LuZnTlC2 in P-4m2, #115
functional: GGA-PBE
remark: doubtful
density of states within about 0.2 eV of the Fermi energy: 0.297 states/eV per atom

In2PAs in P3m1, #156
functional: r²SCAN
mean atomic volume: 27.1 Å^3/atom

Cd3Se2Te in P-3m1, #164
functional: PET-OMat-S (machine-learned potential)
E_form: -0.40 eV/atom

TaRuO4 in Cmmm, #65
functional: r²SCAN
density of states within about 0.2 eV of the Fermi energy: 0.535 states/eV per atom

CoNiSi2As2 in R3m
functional: WC
remark: doubtful: it includes the strain energy of another functional's geometry
E_form: -0.17 eV/atom

HfSSe in R3m, #160
functional: PBE+D3(BJ)
ρ: 7.077 g cm⁻³
mean nearest-neighbour (NN) spacing: 2.595 Å
a-axis lattice constant: 3.562 Å
c lattice constant: 18.55 Å
⟨d⟩ from the Hf site to its 6 NNs: 2.620 Å

Al3P2As in Pmm2, #25
functional: HSE06@PBE
calculated Eg (direct): 2.145 eV

ScGe2InTe5 in P3m1, #156, P = 2 GPa
functional: rev-vdW-DF2
mean atomic volume: 27.7 Å^3/atom

ScIrPd in Imma, #74
functional: MACE-MPA-0 (machine-learned potential)
remark: without LO-TO splitting
highest optical phonon frequency at Γ: 247 1/cm

SbFeNi2O6 in R3, -2% biaxial strain in the (0001) plane
functional: GGA-PBE
calculated band-gap energy: 0.00 eV

BaMgSn2O6 in P4/mmm, #123
functional: rVV10
remark: doubtful: it includes the strain energy of another functional's geometry
E_form: -2.01 eV/atom

rocksalt niobium(IV) carbide in Fm-3m, #225
functional: PET-OMAD-S (machine-learned potential)
mean atomic volume: 11.0 Å^3/atom
observed: volume 11.16 Å³/atom (diffraction)

SiGe in P63/mmc
functional: GGA-PBE
ρ: 4.552 g cm⁻³
mean nearest-neighbour (NN) spacing: 2.642 Å
a-axis lattice constant: 3.828 Å
c lattice constant: 5.790 Å
shortest interatomic distance involving Si: 2.642 Å

Ga3Al3P4As2 in Pmm2, #25, [010] axis strained uniaxially by +1%
functional: GGA-PBE
strain energy: 0.745 meV/atom
stress along the uniaxial loading direction (positive for tension): 1.201 GPa

Ni3Zn in Pm-3m, on the lattice of Ni3Si
functional: r2SCAN+rVV10
net magnetic moment μ: 0.34 Bohr magnetons per atom

IrNiGeSi in Pm, #6, -0.75% (001) biaxial strain
functional: GGA-PBE
density of states within about 0.2 eV of the Fermi energy: 0.374 states/eV per atom
strain energy: 1.418 meV/atom
mean in-plane normal stress in the tension-positive convention: -2.146 GPa